Computed values

formula & space group & case & theory & remark & result & experiment \\
\hline
rock-salt VC & Fm-3m & - & DFT (PBE) & - & density of states within about 0.2 eV of the Fermi energy 0.571 states/eV per atom; mean magnitude of the group velocity on the Fermi surface 4.613 10⁵ m/s; polycrystalline shear modulus in the Voigt-Reuss-Hill approximation 215.0 GPa; isotropic Young's modulus in the Voigt–Reuss–Hill (VRH) scheme 522.7 GPa; single-crystal elastic constant C11 645.4 GPa; single-crystal elastic constant C12 136.9 GPa & shear modulus 159 GPa, Young's modulus 430 GPa (polycrystal, ultrasonic) \\
rhombohedral SnCdSeTe & R3m, rhombohedral & - & rVV10 & - & density of states within about 0.2 eV of the Fermi energy 0.147 states/eV per atom; mean magnitude of the group velocity on the Fermi surface 4.578 10⁵ m/s & - \\
ordered AsSeBr$_{0.25}$Cl$_{0.25}$I$_{0.5}$ & - & sheet, +1.5% uniaxial strain along the shortest lattice vector & HSEsol & doubtful: the k-points may have missed a band edge, or a crossing of bands & CBM depth below vacuum 4.06 eV & - \\
rhombohedral ordered Ga$_{0.75}$Al$_{0.25}$N & R-3m, rhombohedral & under biaxial strain of +1.5% in the (0001) plane & DFT (PBE) & - & a-axis lattice constant 3.030 Å; c 29.16 Å; volumetric mass density 6.279 g cm⁻³; mean NN distance 2.121 Å; d$_{min}$(Al–first shell) 2.090 Å; longest Al bond length in the first coordination shell 2.090 Å & - \\
zinc-blende GaAs & F-43m, cubic & under biaxial strain of -1.5% in the (001) plane & Tersoff (force field) & without LO-TO splitting & highest optical phonon frequency at Γ 361 cm-1 & unstrained GaAs (F-43m): highest zone-centre phonon 268.2 cm⁻¹ (far-infrared ellipsometry) \\
alpha-PbF$_{2}$ & Pnma, orthorhombic & - & r2SCAN meta-GGA & doubtful & reciprocal of the direction-averaged inverse hole effective mass 1.892 m0 & - \\
orthorhombic ZrPtSi$_{2}$ (zirconium platinum silicide) & Pmn2$_{1}$, orthorhombic & biaxially strained by +3% in the (001) plane, cell otherwise fixed & DFT (PBEsol) & - & density of states within about 0.2 eV of the Fermi energy 0.292 states/eV per atom; E$_{strained}$ − E$_{unstrained}$ 32.47 meV/atom; average in-plane stress (tensile positive) 10.40 GPa & - \\
tetragonal Ca$_{2}$TiFeO$_{6}$ (calcium titanium iron oxide) & P4/mmm, tetragonal & - & DFT (PBEsol) & - & E$_{f}$ -2.64 eV atom⁻¹ & - \\
In4AlGaN6 & Cm & - & DFT (PBE) & - & E$_{f}$ -0.18 eV atom⁻¹ & - \\
Ga2Al2AsP3 & Fmm2 & -1% uniaxial strain along [010] & PBE+D4 & - & calculated minimum vertical band gap 1.566 eV & - \\
hexagonal Co$_{3}$N (cobalt nitride) & P6$_{3}$22, hexagonal & - & RPBE & - & density of states within about 0.2 eV of the Fermi energy 1.219 states/eV per atom; spin polarisation near the Fermi level -55.33 %; maximum local spin moment 1.022 μB & - \\
rhombohedral MgFeO$_{2}$ (magnesium iron oxide) & R-3m, rhombohedral & - & r2SCAN meta-GGA & - & density of states within about 0.2 eV of the Fermi energy 0.436 states/eV per atom; mean magnitude of the group velocity on the Fermi surface 1.974 10⁵ m/s; spin polarisation near the Fermi level -100 %; maximum local spin moment 3.641 μB & - \\
LiGaO2 & P41212 & - & DFT (PBEsol) & - & E$_{f}$ -2.09 eV atom⁻¹ & - \\
monoclinic VMoCl$_{4}$ (vanadium molybdenum chloride) & P2/m, monoclinic & - & r²SCAN+rVV10 & doubtful & density of states within about 0.2 eV of the Fermi energy 0.389 states/eV per atom; spin polarisation near the Fermi level 70.46 %; maximum local spin moment 2.357 μB & - \\
Sn4SSeTe2 & Pmm2 & lattice fixed to that of Pb4SSeTe2 & DFT (PBEsol) & - & calculated band gap E$_{g}$ 0.00 eV & - \\
hexagonal K$_{5}$CoP$_{2}$ (potassium cobalt phosphide) & P6$_{3}$/mmc, hexagonal & - & DFT (PBE) & - & maximum local spin moment 1.620 μB & - \\
trigonal HfNbAlC (hafnium niobium aluminum carbide) & P-3m1, trigonal & [0001] axis strained uniaxially by -1.5% & TPSS & - & density of states within about 0.2 eV of the Fermi energy 0.313 states/eV per atom & - \\
orthorhombic BaPbZr$_{2}$O$_{6}$ (barium lead zirconium oxide) & Pmm2, orthorhombic & under biaxial strain of -1.5% in the (001) plane & DFT-LDA & doubtful & reciprocal of the direction-averaged inverse hole effective mass 1.917 m0 & - \\
4H-SiC & P63mc & at 10 GPa & GW (G0W0@PBEsol) & - & calculated minimum vertical band gap 4.310 eV & SiC (3C, F-43m) at ambient pressure: smallest direct gap 6.0 eV (298 K) \\
orthorhombic RbC$_{8}$ (rubidium carbide) & Fddd, orthorhombic & [010] axis strained uniaxially by -2.25% & DFT (PBE) & - & mean atomic volume 13.5 Å^3/atom & - \\
trigonal ordered Cd$_{0.5}$Zn$_{0.5}$Te & P3m1, trigonal & under biaxial strain of -1.6% in the (0001) plane & rSCAN & - & calculated band gap E$_{g}$ 1.09 eV & - \\
orthorhombic Pb$_{3}$Si$_{5}$ (lead silicide) & Amm2, orthorhombic & - & PET-OMAD-S (machine-learned potential) & without LO-TO splitting & highest optical phonon frequency at Γ 430 cm-1 & - \\
monoclinic ordered Sn$_{0.5}$Ge$_{0.5}$O$_{2}$ & C2/m, monoclinic & - & HSE06@PBE & - & calculated minimum vertical band gap 4.018 eV & - \\
Cs3CrF7 & P4/mbm & - & r2SCAN meta-GGA & - & maximum local spin moment 1.960 μB & - \\